According to r²SCAN, PtNiCu3Al5 [P4mm] has an atomic volume of 13.0 A^3/atom. According to rVV10, alpha-Bi₂SeO₅ (under biaxial strain of +1.5% in the (010) plane) has an atomic volume of 16.7 A^3/atom. Experimentally, unstrained Bi2SeO5 (Aem2) has a volume of 15.91 Å³/atom (293 K, diffraction). At the HSE06 level, LiLa₂NbO₆ [R3] shows an atomic volume of 12.7 A^3/atom. At the r²SCAN level, double perovskite barium erbium niobate shows an atomic volume of 14.9 A^3/atom. At the SevenNet-0 (machine-learned potential) level, Pt₃Cu₂Al [Cmmm] shows an atomic volume of 14.1 A^3/atom. According to r²SCAN, ScAuSnS₄ [Imma] has an atomic volume of 22.0 A^3/atom. According to r²SCAN, Sc₃In₂Al₂N₇ [R3m] has an atomic volume of 10.8 A^3/atom. According to MACE-MPA-0 (machine-learned potential), TiIr₂B₄ [Immm] (remark: doubtful: it relaxed to a cell whose proportions differ from the given one's by over 8%) has an atomic volume of 9.6 A^3/atom. According to SCAN, NiSn₂P₃ [Cm] has an atomic volume of 21.8 A^3/atom. According to r²SCAN, W₂Mo₂CrN₅ [P3m1] (P3m1 configuration, 14% heteroatomic pairs) has an atomic volume of 9.8 A^3/atom. At the PBEsol level, Hf₂ReMn₃ [R3̄m] shows an atomic volume of 14.5 A^3/atom. At the LDA level, Ag₃AsSe₄ [P4̄3m] shows an atomic volume of 24.4 A^3/atom. At the r2SCAN+SOC level, hexagonal strontium nickelate (under biaxial strain of +2.4% in the (112̄0) plane) shows an atomic volume of 12.3 A^3/atom. At the r²SCAN level, Ti₈Fe₆IrPt [I4/mmm] shows an atomic volume of 13.3 A^3/atom. At the r²SCAN level, Zn₃PbTe₄ [Pm3̄m] shows an atomic volume of 26.6 A^3/atom. According to PBEsol, NbPd₂ [Immm] (pressurized to 6 GPa) has an atomic volume of 14.9 A^3/atom. According to SCAN, Mn3Sn2S2 [R-3m] (remark: doubtful: it relaxed to a cell whose proportions differ from the given one's by over 8%) has an atomic volume of 18.9 A^3/atom. According to PET-OMAD-S (machine-learned potential), Sn₄GeTe₅ [I4] has an atomic volume of 30.0 A^3/atom. According to r²SCAN, KLaP [Imm2] (pressurized to 6 GPa) has an atomic volume of 26.2 A^3/atom. At the r²SCAN level, Sr₃Sb₂O₈ [R3̄m] (under biaxial strain of -1% in the (0001) plane) shows an atomic volume of 15.6 A^3/atom. According to LDA, MgCN₂ (magnesium cyanamide) [R3̄m] (under biaxial strain of -1.5% in the (112̄0) plane) has an atomic volume of 10.2 A^3/atom. According to vdW-DF3-opt1, 4Hb-tantalum disulfide (under biaxial strain of +1.5% in the (0001) plane) has an atomic volume of 19.1 A^3/atom. Measurements on unstrained TaS2 (Fmm2) find a volume of 35.06 Å³/atom (diffraction). At the SevenNet-l3i5 (machine-learned potential) level, Cu₂Ge [Pnma] (remark: doubtful: it relaxed to a cell whose proportions differ from the given one's by over 8%) shows an atomic volume of 13.5 A^3/atom. At the SG4 level, BaCaZnP₂ [Cmc2₁] shows an atomic volume of 23.9 A^3/atom. At the r²SCAN level, GeS₂ (germanium disulfide) [I4̄2d] (uniaxial strain ∥ [001]: -3%) shows an atomic volume of 24.3 A^3/atom. As measured, unstrained GeS2 (I-42d) has a volume of 22.88 Å³/atom (diffraction). According to mBEEF, A15 tantalum has an atomic volume of 17.8 A^3/atom. Experimentally, Ta (P-421m) has a volume of 18.41 Å³/atom (diffraction). According to HSE06, Ta₄Os₂NiPdSn₄ [I4̄] (under biaxial strain of +1.5% in the (001) plane) has an atomic volume of 19.6 A^3/atom. According to r²SCAN, rokühnite (H₄FeO₂Cl₂) (uniaxial strain ∥ [001]: -1.5%) has an atomic volume of 12.2 A^3/atom. When unstrained H4FeO2Cl2 (C2/m) is measured, the volume is 12.57 Å³/atom (diffraction). According to LDA, LiAgAlGaS₄ [I4̄] has an atomic volume of 19.5 A^3/atom. At the r2SCAN+rVV10 level, Zr₃Se₂Te₄ [P3̄m1] (under biaxial strain of -0.75% in the (0001) plane) shows an atomic volume of 28.7 A^3/atom. According to PBEsol, La₄FeCuCo₂Ge₈ [Cm] (pressurized to 2.5 GPa) has an atomic volume of 18.5 A^3/atom. At the PBEsol level, AgTlMnTe2 [F222] (at 1 GPa) shows an atomic volume of 25.9 A^3/atom.